DFT results

Crystal  Symmetry  Case  Functional  Remark  Result  measured
GaBNAs  P-6m2, No. 187  at 0.5 GPa  HSE06+D3  doubtful: two programs disagree under rev-vdW-DF2  lattice parameter c 7.037 Å  -
LaAu2Zn2B  P4/mmm, No. 123  -  r2SCAN meta-GGA  -  calculated band gap 0.0 eV  -
Ti2TaCu3  P2/m  -  DFT (PBEsol)  -  density 9.254 g/cm³; average nearest-neighbour interatomic distance 2.641 Å; unit-cell edge length a 4.649 Å; b 2.762 Å; lattice parameter c 6.533 Å; angle between the a and c axes of the conventional cell 90.93 deg  -
LiRh2NiC  P4/mmm  -  DFT (PBEsol)  -  bulk modulus K 202 GPa  -
Au2CdI4  I-42m  -  HSE06 hybrid DFT  -  min. optical phonon freq. at Γ (imag. as negative) 11.05 cm⁻¹  -
CsCuO2  Cmcm, No. 63  -  DFT (PBEsol)  -  mean atomic volume 21 Å³ per atom  volume 21.59 Å³/atom (diffraction)
Au4Cr  I4/m, No. 87  -  r2SCAN meta-GGA  not the ground state  density of states within about 0.2 eV of the Fermi energy 0.389 states/eV per atom; spin polarization near the Fermi level 21.31 %; maximum spin magnetic moment on a single atom 3.921 μ_B  ordered moment 3.2 μB (Au4X structure, for Cr, literature magnetic measurement)
TiIr5  Cmmm, No. 65  -  HSE06 hybrid DFT  -  formation enthalpy -0.5 eV/atom  -
ordered LiZn0.5Cd0.5InSe3  P1, No. 1  -  r2SCAN+D3(BJ)-ATM  -  calculated band gap 1.7 eV  -
LiScRhSb  F-43m, No. 216  -  DFT (PBEsol)  -  hole effective mass mh* harmonically averaged over directions 0.377 m₀; VRH shear modulus G 62.23 GPa; Hill Young's modulus EH 159.0 GPa; C11 170.4 GPa; C12 93.77 GPa  -
NbRuPtAl  I-4m2  -  r2SCAN-L  -  formation enthalpy -0.6 eV/atom  -
SrCa2NSb  P4/mmm, No. 123  -  GLLB-SC  -  me* 0.24 m₀  -
TaTiMo10  P-1, No. 2  -  HSE12s  -  calculated band gap 0.0 eV  -
Cu2ThBr6  P-31m, No. 162  -  optB88-vdW  -  formation enthalpy -1.3 eV/atom  -
Sc2S3  R-3  at 1.5 GPa  r2SCAN meta-GGA  -  min. optical phonon freq. at Γ (imag. as negative) 131.5 cm⁻¹; average high-frequency dielectric constant 7.067; orientationally averaged refractive index in the long-wavelength limit 2.658; linear birefringence (e-ray index minus o-ray index) -0.121  -
CaLaRuCu  Amm2, No. 38  -  MACE-MPA-0 (machine-learned potential)  -  bulk modulus K 50 GPa  -
TiV2C2  Immm, No. 71  -  r2SCAN+D3(BJ)  -  density of states within about 0.2 eV of the Fermi energy 0.374 states/eV per atom; direction-averaged Drude plasma frequency 3.703 eV; orientation-averaged ρλ product 15.33 10⁻¹⁶ Ω m²  -
KLaSn2O6  Imm2, No. 44  -  MACE-MPA-0 (machine-learned potential)  -  min. optical phonon freq. at Γ (imag. as negative) -86.92 cm⁻¹  -
chalcopyrite cadmium germanium diphosphide  -  -1.5% uniaxial strain along [001], other dimensions held  HSE06 hybrid DFT  -  calculated minimum direct band gap 1.756 eV; E_strain 1.633 meV per atom; uniaxial stress (tension positive) -1.559 GPa  unstrained CdGeP2 (I-42d): band gap 1.8 eV (0 K)
ScI3  R-3  -3% biaxial strain in the (0001) plane  DFT-LDA  -  E_strain 10.22 meV per atom; ⟨σ∥⟩ (tension positive) -1.674 GPa  -
Co3Ag2Ni3  P3m1  -  EAM (force field)  -  C44 37.00 GPa; Poisson's ratio (Voigt–Reuss–Hill average) 0.350; isotropic aggregate VP 4.539 km s⁻¹; S-wave velocity of the polycrystalline material 2.179 km s⁻¹; Debye temperature ΘD from the average sound velocity 311.9 K  -
HfFeIrGa  F-43m  -  HSE06 hybrid DFT  -  Poisson's ratio (Voigt–Reuss–Hill average) 0.253; isotropic aggregate VP 5.229 km s⁻¹; S-wave velocity of the polycrystalline material 3.007 km s⁻¹; Debye temperature ΘD from the average sound velocity 407.0 K  -
full-Heusler MnCo2Ge  -  -  AM05  -  total magnetic moment per atom 1.3 μ_B/atom  saturation moment per atom 1.245 μB (5 K, SQUID magnetometry)
Na2TaSBr5  I4mm, No. 107  -  r2SCAN meta-GGA  -  mean atomic volume 32 Å³ per atom  -
Ba3Mg2As4  C2/m, No. 12  -  r2SCAN meta-GGA  -  min. optical phonon freq. at Γ (imag. as negative) 54.36 cm⁻¹  -
Ta3ZrC4  P-6m2, No. 187  -  HSE06 hybrid DFT  -  calculated band gap 0.0 eV  -
La3YLu2Sb3Bi3  Cm, No. 8  -  DFT (PBEsol)  -  formation enthalpy -1.1 eV/atom  -
BeCd3Te2Se2  Cmm2, No. 35  -  MACE-MPA-0+D3(BJ) (machine-learned potential)  -  VRH shear modulus G 15.43 GPa; Hill Young's modulus EH 41.92 GPa; highest Γ-point phonon frequency of the simulation cell 437.4 cm⁻¹; mixing enthalpy with respect to P-43m BeCd3Se4 and P-43m BeCd3Te4 18.29 meV per atom; Poisson's ratio (Voigt–Reuss–Hill average) 0.359; isotropic aggregate VP 3.527 km s⁻¹  -
MnCoNiSn  F-43m, No. 216  on the lattice of MnCoNiAl  DFT (PBEsol)  -  total magnetic moment per atom 1.1 μ_B/atom  unstrained MnCoNiSn (F-43m): saturation moment per atom 1.2 μB (5 K, magnetisation isotherm to 50 kOe)
V3Mo2Rh  P4/mmm, No. 123  -  r2SCAN meta-GGA  -  density 8.795 g/cm³; average nearest-neighbour interatomic distance 2.614 Å; unit-cell edge length a 3.045 Å; lattice parameter c 9.114 Å; average distance from the V site to its 14 nearest neighbors 2.810 Å  -
Zr2Pt2GaSb  I-42d, No. 122  -  AM05  doubtful  me* 0.95 m₀  -
LaCu2BiO2Se2  P4mm, No. 99  -  SevenNet-l3i5 (machine-learned potential)  without LO-TO splitting  ω_max(Γ) 409 cm⁻¹  -